Calculated properties

At the PBEsol level, tetragonal AgGaS<sub>2</sub> shows a lattice constant a of 5.654 Å and a lattice constant c of 10.505 Å. Experiment gives it a = 5.755 Å.
At the vdW-DF3-opt2 level, tetragonal O<sub>4</sub>PTb (#141) shows a volume of 12 Å³ per atom. Experimentally, it has a volume of 12.18 Å³/atom (diffraction).
According to r2SCAN0, hexagonal Co<sub>3</sub>Nb (#186) has a spin moment of Nb of 0.41 μB and a spin moment of Co of 2.22 μB.
According to MS2, hexagonal P4O10 (R3c) (remark: it relaxed far from the starting structure) has a formation energy of -2.0 eV per atom. In the lab, it shows a formation enthalpy of -2984 kJ/mol (hexagonal, 298.15 K, relative to white P).